Computed values

LDA gives CdIn$_{2}$O$_{6}$Si (I4/m, #87) a mean atomic volume of 11.0 Å3/atom.
PET-OMat-S+D3(BJ) (machine-learned potential) gives SnZnO2 (Pm) (at 16 GPa) a mean atomic volume of 12.4 Å3/atom.
PBE gives B$_{4}$Co$_{3}$Fe (Pm, #6) (+0.5% uniaxial strain along [001]) a mean atomic volume of 7.8 Å3/atom.
PBE gives AlGa$_{2}$NP$_{2}$ (P3m1, #156) a mean atomic volume of 17.3 Å3/atom.
PBEsol gives ZrC (P63/mmc) (started as P63/mmc) a mean atomic volume of 12.7 Å3/atom. Measurements on ZrC (Fm-3m) find a volume of 12.98 Å³/atom (298 K, diffraction).
PET-OMAD-S (machine-learned potential) gives AlCoRuTa (P4mm, #99) (+0.75% biaxial strain in the (001) plane) a mean atomic volume of 13.7 Å3/atom.
PBEsol predicts that ordered Hf$_{0.6}$Ti$_{0.4}$N (Immm, #71) has a mean atomic volume of 10.6 Å3/atom.
revTPSS predicts that Ni2InBi (Pmn21) has a mean atomic volume of 16.9 Å3/atom.